Formula, Space group, Case, Theory, Volume [Å³/atom], observed
HfZr2Se6, P-31m, "P-31m-type order, 33% pairs of dissimilar atoms", HSE06+D3, 25.8, -
NbSTe, F-43m, -, mBEEF, 25.1, -
ThSi2-type yttrium disilicide, -, -, PBEsol, 18.7, YSi2 (P6/mmm): volume = 17.53 Å³/atom (diffraction)
TaSiGe, P3112, under uniaxial strain of -0.8% in the [0001] direction, r²SCAN+SOC, 15.1, -
Ga3Y4BN8, P3m1, -, PET-OMAD-S (machine-learned potential), 14.0, -
TaV2MoO6, R3, -1.6% biaxial strain in the (0001) plane, PBEsol, 10.1, -
In2Ti2O7, C2/m, -2% biaxial strain in the (001) plane, SevenNet-l3i5 (machine-learned potential), 13.9, -
Sr2ZrPbO6, C2/m, -, HSE06, 14.2, -